Calculations on LiCoGa2 (Fm-3m) with DFT (PBEsol) yield an E_f of -0.31 eV/atom.
Calculations on Ca₂O₆SnZr (Pmm2, No. 25) with DFT (PBEsol) yield an E_f of -2.76 eV/atom.
With DFT (PBE), we obtain for AlGaO₃ (R-3, No. 148) an E_f of -2.41 eV/atom.
Calculations on rock-salt strontium monoxide (Fm-3m, No. 225) with SevenNet-l3i5+D3(BJ) (machine-learned potential) yield an E_f of -2.87 eV/atom. Experimentally, it has a formation enthalpy of -141.1 kcal/mol (NaCl type).
With DFT (r2SCAN), we obtain for Sc2InGaSe6 (R3) an E_f of -1.22 eV/atom.
With PET-MAD-S 1.6 (machine-learned potential), we obtain for hexagonal GST147 (P-3m1, No. 164) (remark: doubtful: it includes the strain energy of another functional's geometry) an E_f of -0.12 eV/atom. Experimentally, it has a formation enthalpy of -135.32 kJ/mol (layered tetradymite-like, 298 K, silver-saturated, extrapolated from 455-505 K, EMF of galvanic cells).
With PET-OMAD-S+D3(BJ) (machine-learned potential), we obtain for GaInSe₂ (P-6m2, No. 187) an E_f of -0.45 eV/atom.
Calculations on Ga₄SSeTe₂ (Pm, No. 6) with DFT-LDA (remark: doubtful: it includes the strain energy of another functional's geometry) yield an E_f of -0.32 eV/atom.
With PET-OMat-S (machine-learned potential), we obtain for Ge₂N₈Si₃Sn (C2, No. 5) an E_f of -0.45 eV/atom.
Calculations on EuIr4Al8 (I4/mmm) with PBE+U yield an E_f of -0.69 eV/atom.
With DFT (PBE), we obtain for Hg₄Pb₄S₇Se (Cm, No. 8) (remark: doubtful: it includes the strain energy of another functional's geometry) an E_f of -0.24 eV/atom.
Calculations on double perovskite LiO₆ReSr₂ (Fm-3m, No. 225) with DFT (PBE) yield an E_f of -2.41 eV/atom.
With DFT (PBE), we obtain for rhodium aluminide (R-3m, No. 166) an E_f of -0.71 eV/atom. When RhAl (Pm-3m) is measured, the formation enthalpy is -212.7 kJ/mol, or -1.102 eV/atom (powder, direct synthesis calorimetry).
With DFT (PBEsol), we obtain for niobium digermanide (I4/mmm, No. 139) (remark: doubtful: it includes the strain energy of another functional's geometry) an E_f of -0.38 eV/atom. In the lab, NbGe2 (hexagonal, P6222) shows a formation enthalpy of -87.1 kJ/mol (298 K, derived from disproportionation temperature and thermodynamic data).
With DFT (r2SCAN), we obtain for Co₂GeNi₂Si₃ (Pm, No. 6) (remark: doubtful: it includes the strain energy of another functional's geometry) an E_f of -0.38 eV/atom.
With WC, we obtain for zirconium disulphide (P4₂/nmc, No. 137) an E_f of -1.42 eV/atom. When ZrS2 (P-3m1) is measured, the formation enthalpy is -135.3 kcal/mol (298 K).
With DFT (PBEsol), we obtain for Al₅As₂P₂Sb (Imm2, No. 44) an E_f of -0.39 eV/atom.
Calculations on As₂In₇P₅ (Imm2, No. 44) (Imm2 configuration, 29% heteroatomic pairs) with DFT (PBEsol) yield an E_f of -0.20 eV/atom.
Calculations on CdGaInSe₄ (P222, No. 16) with DFT (r2SCAN) yield an E_f of -0.73 eV/atom.
With DFT (PBE), we obtain for Co₆GaLu₃Ni₂ (P6₃/mmc, No. 194) an E_f of -0.34 eV/atom.
With DFT (r2SCAN), we obtain for AlNaSTe (Pmm2, No. 25) an E_f of -1.02 eV/atom.
With vdW-DF2, we obtain for ScGe2SbTe5 (P3m1) (remark: doubtful: it includes the strain energy of another functional's geometry) an E_f of -0.32 eV/atom.
Calculations on MoN₂V (R-3m, No. 166) with DFT (r2SCAN) (remark: doubtful: it includes the strain energy of another functional's geometry) yield an E_f of -0.64 eV/atom.
Calculations on F₆ScTl₃ (Fm-3m, No. 225) with SevenNet-l3i5 (machine-learned potential) yield an E_f of -2.69 eV/atom.